| Formula | Symmetry | System | Method | Average volume per atom [A^3/atom] | measured |
|---|---|---|---|---|---|
| CaGe3Te4 | R3m, #160 | - | r2SCAN+rVV10 | 29 | - |
| Na7Sn2I11 | C2/m, #12 | - | r2SCAN | 38 | - |
| NaAgTe6 | P4/mmm, #123 | - | r2SCAN+rVV10 | 29 | - |
| LiBTe2 | I-42d | - | r2SCAN | 24 | - |
| MgInCl3 | Pm-3m | - | r2SCAN | 25 | - |
| AuPbBi | F-43m, #216 | - | r2SCAN | 29 | - |
| Sb2TeSe2 | Cm, #8 | - | rev-vdW-DF2 | 30 | Sb2TeSe2 (R3m): volume = 28.79 Å³/atom (diffraction) |
| Na3H3Se2S | P3m1 | - | r2SCAN | 19 | - |
| ReAlSi | C2/m | - | r2SCAN+rVV10 | 13 | - |
| Tl2SnO2 | R-3m, #166 | - | rev-vdW-DF2 | 21 | - |
| Rb2PdTe2 | Immm, #71 | - | r2SCAN+rVV10 | 35 | - |
| AgGaTe2 | Pmc21, #26 | - | HSE06 | 31 | AgGaTe2 (I-42d): volume = 29.51 Å³/atom (diffraction) |
| Cs2Cd2BiSb | Pmm2 | - | r2SCAN+rVV10 | 41 | - |
| MgSc2O4 | Fd-3m | - | r2SCAN | 12 | - |
| KZnP3O9 | P-6c2 | - | r2SCAN | 13 | - |
| BaZn(BO3)F | P-6, #174 | - | r2SCAN | 14 | volume = 13.59 Å³/atom (diffraction) |
| Si4OCl4 | P2/m | - | r2SCAN+D4 | 25 | - |
| SrPtSi | I41md, #109 | - | r2SCAN | 23 | - |
| Ba2ZnCl6 | I4/mmm, #139 | - | r2SCAN+rVV10 | 25 | - |
| Nb2Pd | I4/mmm, #139 | - | r2SCAN | 17 | - |
| CdTlSb | Pnma, #62 | - | r2SCAN+rVV10 | 29 | volume = 28.34 Å³/atom (diffraction) |
| K5Br7 | C2/m, #12 | - | r2SCAN+rVV10 | 36 | - |
| rock-salt YbS | Fm-3m | - | r2SCAN | 21 | volume = 22.87 Å³/atom (diffraction) |
| Li2YS2 | P63/mmc, #194 | - | r2SCAN+rVV10 | 18 | - |
| NbCO4 | Cmm2, #35 | - | r2SCAN+D4 | 15 | - |
| ordered I0.5Cl0.5O2 | C2/c, #15 | - | r2SCAN+D4 | 19 | - |
| O4-LiCoO2 | P63mc | no spin | r2SCAN+U | 8 | LiCoO2 (R-3m): volume = 8.06 Å³/atom (diffraction) |
| LiBeBO3 | Cc, #9 | - | r2SCAN | 8 | LiBeBO3 (P-1): volume = 8.54 Å³/atom (293 K, diffraction) |
| NaLaS2 | R-3m | - | r2SCAN+rVV10 | 25 | - |
| HgZn3Ge2S8 | C2, #5 | - | r2SCAN | 22 | - |
| CsSbS2 | Cm, #8 | - | r2SCAN+rVV10 | 29 | CsSbS2 (P21/c): volume = 32.64 Å³/atom (diffraction) |
| K2ZnTe2 | Ibam, #72 | - | r2SCAN | 36 | - |